DFT results

Formula; Symmetry; Case; Method; Remark; Result; experiment
Co5Ge; R32; -; r2SCAN; -; bulk elastic modulus 200 GPa; -
orthorhombic SrAg3GaSe4; Fdd2, no. 43; -; r2SCAN+rVV10; -; theoretical energy gap 0.77 eV; -
Co3Si; I-4; (110) surface; r2SCAN; -; WF 4.58 eV; -
triclinic BaNi2Cl6; P-1, no. 2; -; r2SCAN+U; -; "calculated density 3.32 g/cm3; formation energy with respect to competing phases 28 meV atom⁻¹"; -
monoclinic NiIn4C2; Pm, no. 6; -; r2SCAN; -; "calculated density 6.44 g/cm3; formation energy with respect to competing phases 67 meV atom⁻¹; cohesive energy 4.23 eV atom⁻¹; density of states at the Fermi energy 0.30 per eV per atom"; -
monoclinic GaAl2MoTe6; C2/m, no. 12; -; r2SCAN+rVV10; -; mean atomic volume 30.6 Å3/atom; -
CuAl2O4; I41/amd; -; HSE06; -; mean atomic volume 9.3 Å3/atom; CuAl2O4 (Fd-3m): volume 9.40 Å³/atom (diffraction)
tetragonal K2Na3B3; I4/mmm, no. 139; -; r2SCAN; -; mean atomic volume 33.9 Å3/atom; -
tetragonal TiNb2Co4Zn; P4/mmm, no. 123; -; PBEsol; -; net spin moment 0.46 μB per atom; -
Ba3RuO5; Pnma; -; r2SCAN; -; net spin moment 0.00 μB per atom; -
orthorhombic Ba2LaSc2AlO8; Pmc21, no. 26; -; a learned potential, on a structure that the potential relaxed and DFT didn't; -; "V_MLIP (MLIP-relaxed geometry, not DFT-relaxed) 14.09 Å3/atom; MLIP formation energy (MLIP-relaxed structure, no DFT relaxation) -3.627 eV atom⁻¹; energy relative to competing phases from a machine-learning potential, on a geometry optimized with the potential but not with DFT 20 meV atom⁻¹"; -
rhombohedral BaSr5TiRu3SbO18(10-17) surface; R3, no. 146; -; r2SCAN; may be polar; E_surf 0.97 J/m²; -
hexagonal Ba3H4; P63/mcm, no. 193; -; r2SCAN; -; enthalpy of formation -0.50 eV atom⁻¹; -
monoclinic Cd6GaCr16GeAsS31(010) surface; Cm, no. 8; -; r2SCAN; may be polar; E_surf 0.90 J/m²; -
orthorhombic MgBeSe2; Pmn21, no. 31; -; r2SCAN+rVV10; -; enthalpy of formation -1.18 eV atom⁻¹; -
FeAl; P4/mmm; -; r2SCAN+rVV10; -; mean atomic volume 12.5 Å3/atom; FeAl (Pm-3m): volume 12.32 Å³/atom (diffraction)
triclinic BaMgWO5; P-1, no. 2; -; r2SCAN; -; "calculated density 5.67 g/cm3; cohesive energy 6.08 eV atom⁻¹"; -
hexagonal Ti3AlP4; P63/mmc, no. 194; -; r2SCAN+rVV10; -; enthalpy of formation -1.02 eV atom⁻¹; -
MgBeS2; Pna21; -; r2SCAN+rVV10; -; "calculated density 2.24 g/cm3; formation energy with respect to competing phases 68 meV atom⁻¹; cohesive energy 4.36 eV atom⁻¹"; -
tetragonal Y2FeRu(112) surface; I4/mmm, no. 139; -; r2SCAN; -; WF 3.07 eV; -
NbOF; P2/m; -; r2SCAN; -; "highest magnetic moment on any atom 0.44 μB; saturation magnetic polarisation Js 0.00 T; absolute spin polarisation at the Fermi level 0.00 %; energy of the lowest non-ferromagnetic order relative to the ferromagnetic state -11 meV per magnetic atom"; -
cubic Nb3Fe3C; Fd-3m, no. 227; -; r2SCAN; -; mean atomic volume 13.6 Å3/atom; -
tetragonal tin disulfide (SnS2); P42/nmc, no. 137; -; r2SCAN+rVV10; -; net spin moment 0.00 μB per atom; -
orthorhombic Mg3Mn2N4; Pmmn, no. 59; -; HSE06; -; theoretical energy gap 0.00 eV; -
Si5O6N4H4; I-4; -; a learned potential, on a structure that the potential relaxed and DFT didn't; -; "V_MLIP (MLIP-relaxed geometry, not DFT-relaxed) 16.65 Å3/atom; MLIP formation energy (MLIP-relaxed structure, no DFT relaxation) -1.864 eV atom⁻¹; energy relative to competing phases from a machine-learning potential, on a geometry optimized with the potential but not with DFT 46 meV atom⁻¹"; -
monoclinic Au2TaF3; C2/c, no. 15; non-spin-polarized; r2SCAN; -; mean atomic volume 16.3 Å3/atom; -
monoclinic K2Ba2GaGe2; C2/m, no. 12; -; r2SCAN; -; "calculated density 3.56 g/cm3; formation energy with respect to competing phases 97 meV atom⁻¹; cohesive energy 2.73 eV atom⁻¹; density of states at the Fermi energy 0.72 per eV per atom"; -
cubic Hf2Ti3Co8In3(110) surface; Pm-3m, no. 221; -; r2SCAN; -; E_surf 2.07 J/m²; -
orthorhombic germanium selenide (GeSe); Pmn21, no. 31; -; HSE06; -; theoretical energy gap 0.81 eV; GeSe (Pnma): band gap 1.08 eV (powder, optical reflectance)
triclinic Ca2TiReO6; P-1, no. 2; -; HSE06; -; theoretical energy gap 1.85 eV; -
monoclinic SrTaCu2As3; C2, no. 5; -; r2SCAN; -; theoretical direct gap Eg^dir 0.52 eV; -
HfWO4; P-421m; -; r2SCAN; -; mean atomic volume 11.9 Å3/atom; -